Computed values

* NbW2Mo (Cmm2, orthorhombic), (010)-oriented surface, 9.0 Å thick film: GGA-PBEsol surface energy per unit area 3.18 J m⁻²
* BaHfO2 (R3m, rhombohedral), (11-20)-oriented surface, 7.4 Å thick film: GGA-PBEsol (remark: doubtful: it includes the strain energy of another functional's geometry) surface energy per unit area 0.19 J m⁻²
* ordered Sn0.5Ge0.25Si0.25O2 (C2, monoclinic), neutral Li interstitial (Li(i)), 24-atom supercell, referenced to the pure elements: GGA-PBEsol energy of formation -2.16 eV
* ordered GeS0.5Se0.5 (P21/m, monoclinic), free-standing 2D crystal, layer count 2: r²SCAN (remark: doubtful) hole eff. mass (directional harmonic avg.) 0.306 m0
* RuCoSi2 (P21), (001) surface, 9.1 Å film: r²SCAN (remark: doubtful: it includes the strain energy of another functional's geometry) surface energy per unit area 2.17 J m⁻²
* Cs2PtCl5F (I4mm): r²SCAN calculated density 4.095 g/cm3, mean nearest-neighbour distance 2.531 Å, unit-cell parameter a 7.154 Å, lattice parameter c 10.41 Å, mean nearest-neighbour (NN) separation for fluorine 1.981 Å, mean nearest-neighbour (NN) separation for chlorine 2.329 Å
* ordered ZrSnS3.5Se0.5 (Cm, monoclinic), neutral Se self-interstitial (Se(i)), 24-atom supercell, referenced to the pure elements: LDA (remark: doubtful: it includes the strain energy of another functional's geometry) energy of formation 0.19 eV
* B2NP (P3m1), neutral B vacancy (3-fold site), 36-atom cell, from the pure elements: MACE-MPA-0 (machine-learned potential) energy of formation 0.65 eV
* Ge5Si3 (P3m1), neutral Si vacancy (site 2 of 3), 32-atom cell, Si-rich: rev-vdW-DF2 (remark: doubtful: it includes the strain energy of another functional's geometry) energy of formation 1.93 eV
* boron monophosphide (BP) (P63/mmc, hexagonal), free-standing 2D crystal, layer count 2: rev-vdW-DF2 computed direct band gap 0.450 eV; vs experiment: BP (F-43m): smallest direct gap = 4.25 eV (film, photo- and electroreflectance)
* AuBe (P213): GGA-PBEsol volume 12.8 Å^3/atom; vs experiment: volume = 12.71 Å³/atom (diffraction)
* MgCdHgTe3 (Imm2), (010) surface, 4.6 Å film: GGA-PBEsol ionisation energy 5.40 eV
* NiCu4 (C2/m, monoclinic), (100)-oriented surface, 10.7 Å thick film: PW91 (remark: doubtful: it includes the strain energy of another functional's geometry) surface energy per unit area 2.03 J m⁻²
* Bi2Sb2Se3Te3 (C2/m), sheet, 1 layer: PBE+D3(BJ) formation energy per atom -0.17 eV per atom
* ordered MgSn0.5Si0.5N2 (I-4, tetragonal): RPBE computed VBM–CBM gap 2.07 eV
* CoAu (P4/mmm, tetragonal): GGA-PBEsol DOS near E_F (about ±0.2 eV) 1.305 states/eV per atom, avg. Fermi velocity v_F 2.846 10⁵ m/s, spin polarisation near the Fermi level -75.15 %, largest local magnetic moment (spin contribution) 1.768 Bohr magnetons